Computed values

Measurements on SrGeO3 (cubic perovskite, Pm-3m) at ambient pressure find a smallest direct gap of 3.5 eV. PBEsol predicts that cubic perovskite strontium germanate (under 10 GPa) has a computed min. direct gap of 1.640 eV.

r2SCAN predicts that TaTe4 (space group P4/mcc) (+0.8% uniaxial strain along [001]) has an elastic strain energy of 0.601 meV/atom and a tension-positive uniaxial stress of 0.788 GPa.

MACE-MPA-0 (machine-learned potential) predicts that Rb2Zn2OSeS (space group No. 8) has a heat of formation of -1.16 eV/atom.

PET-OMat-S+D3(BJ) (machine-learned potential) predicts that Ba4O3 (space group No. 215) has a mean atomic volume of 31.9 Å^3/atom.

PBEsol gives BaSr2CaSe4 (space group No. 10) a heat of formation of -2.04 eV/atom.

PET-OMat-S (machine-learned potential) gives Pd4Se (space group P-421c) (-1% biaxial strain in the (001) plane) a min. optical phonon freq. at Γ (imag. as negative) of 64.66 cm^-1.

PBEsol gives Hf3ZnCd2Ga6 (space group No. 12) a mean atomic volume of 17.0 Å^3/atom.

HSEsol predicts that Mo6IrPt (space group No. 123) has a N(E) within ~0.2 eV of EF of 0.707 states/eV per atom.

PET-MAD-S 1.6 (machine-learned potential) predicts that Li2Hg2PSb (space group No. 160) (uniaxial [1-100] strain of -0.5%) has an elastic strain energy of 0.043 meV/atom and a tension-positive uniaxial stress of -0.210 GPa.

PBEsol predicts that WRu3Si4 (space group No. 146) (remark: without LO-TO splitting) has a top zone-centre optical mode of 435 cm^-1.

PET-OMAD-S (machine-learned potential) gives CaRuAl2 (space group No. 123) a shear modulus (VRH average) of 61.01 GPa, a Young's modulus E in the Hill approximation of 148.2 GPa, an elastic tensor component C11 of 170.9 GPa, an elastic tensor component C12 of 62.03 GPa, an elastic tensor component C13 of 51.91 GPa and an elastic tensor component C33 of 119.8 GPa.

LAK predicts that TaTiW2 (space group No. 225) has a mean atomic volume of 17.1 Å^3/atom.

HSE06 predicts that Sr3GaO (space group No. 221) has a heat of formation of -1.24 eV/atom.

SG4 gives Ca3SeC3 (space group No. 187) (uniaxial [0001] strain of -0.75%) an elastic strain energy of 0.443 meV/atom and a tension-positive uniaxial stress of -0.939 GPa.

MACE-MPA-0 (machine-learned potential) gives La3SnN (space group No. 44) a min. optical phonon freq. at Γ (imag. as negative) of 45.58 cm^-1.

r2SCAN predicts that V6Mo (space group No. 148) (-1.5% (0001) biaxial strain) has a strain along the (0001) plane normal of 2.386 %.

In experiments on SrTiO3 (Pm-3m), the volume is 11.91 Å³/atom (diffraction). WC gives strontium titanate (space group No. 167) a mean atomic volume of 11.9 Å^3/atom.

PBEsol predicts that Li2SrSe2 (space group No. 164) has an elastic Debye temperature θD of 311.2 K.

HSE12s predicts that Mo2InGaO6 (space group No. 6) (remark: doubtful) has a computed band gap Eg of 0.92 eV.

r2SCAN gives In2TlAl2Sb5 (space group No. 44) (under 6 GPa) (remark: without LO-TO splitting) a top zone-centre optical mode of 349 cm^-1.

HSE06 gives ZrSiC2 (space group P63mc) (-0.75% biaxial strain in the (0001) plane) a strain along the (0001) plane normal of 0.382 %.

HSE06+D3(BJ) gives HfSn2Se6 (space group R-3) (+1.2% uniaxial strain along [11-20]) a computed band gap Eg of 0.60 eV.

r²SCAN+SOC gives Ga2S2Te (space group No. 9) ([100] axis strained by +3%, remaining dimensions unchanged) an elastic strain energy of 3.735 meV/atom and a tension-positive uniaxial stress of 1.451 GPa.

TASK predicts that Mg2PbHg3Se3Te3 (space group No. 8) has a me* of 0.12 m_e.